Q: What does r2SCAN+rVV10 give for CaRh2Si2 (I4/mmm, no. 139)?
A: The solar absorption efficiency of a flat surface is 44 %, the plasmonic quality factor −ε_1/ε_2 at 633 nm is 0.05, the spectral reflectance at 633 nm is 53 % and the absolute reflectance anisotropy between polarizations at 633 nm is 3 points.

Task: estimate the r2SCAN meta-GGA result for CaTaN2 (R-3m, no. 166).
Answer: calculated E_g 0.00 eV

Q: What does rev-vdW-DF2 give for Tl2SnP2S6 (P-3, no. 147)?
A: The E_f is -0.38 eV per atom.

Q: What does a calculation of effective masses (r2SCAN on HSE06's structure, without spin-orbit coupling) give for Tl3TaS4 (I-43m, no. 217)?
A: The effective hole mass m_h* along the direction of smallest mass is 1.302 m0, the effective hole mass m_h* along the direction of largest mass is 1.302 m0 and the separation ΔE between the top valence band and the next lower band at the hole band edge is 0.32 eV.

Q: What does r2SCAN meta-GGA give for Tc2FeP4 (C2/m, no. 12)?
A: The E_f is -0.52 eV per atom.

Q: What does r2SCAN+rVV10 give for DyCl3 (C2/m) (temperature: 300)?
A: The vdW-corrected r2SCAN phonon thermal conductivity κ_ph in the direction of best heat conduction at 300 K is 1.2 W/(m K), the average lattice thermal conductivity κ_L at 300 K without isotope scattering (Boltzmann transport equation, r2SCAN) is 0.94 W/(m K), the 4ph scattering rate Γ_4ph normalised by the total rate for heat-carrying modes at 300 K (BTE with r2SCAN force constants) is 29 % and the phonon mean free path at which the normalized cumulative κ_L reaches 0.5 (BTE with r2SCAN, T = 300 K) is 10.2 nm.

Q: What does r2SCAN meta-GGA give for BaSiN2 (P41212)?
A: The average volume per atom is 14.7 Å3/atom.
As measured, BaSiN2 (Cmce) has a volume of 15.09 Å³/atom (150 K, diffraction).

Task: estimate the r2SCAN meta-GGA result for LiPdH2 (P63/mmc).
Answer: D_calc 5.29 g/cm3 and density of states at the Fermi level 0.098 per eV per atom

Q: What does r2SCAN meta-GGA give for Be7TaO9F (P222_1, no. 17)?
A: The E_f is -3.02 eV per atom.

Task: estimate the r2SCAN meta-GGA result for Zr6OsBi2 (I4/mmm, no. 139).
Answer: average volume per atom 23.6 Å3/atom

Task: estimate the r2SCAN meta-GGA result for BiHfOF5 (P2_1/m, no. 11).
Answer: net magnetization 0.00 Bohr magnetons per atom

Task: estimate the a calculation of effective masses (r2SCAN on HSE06's structure, without spin-orbit coupling) result for Dion–Jacobson CsBa2Ta3O10 (remark: or more).
Answer: largest principal value of the conduction-band effective mass tensor 50 m0 and effective hole mass m_h* along the direction of largest mass 50 m0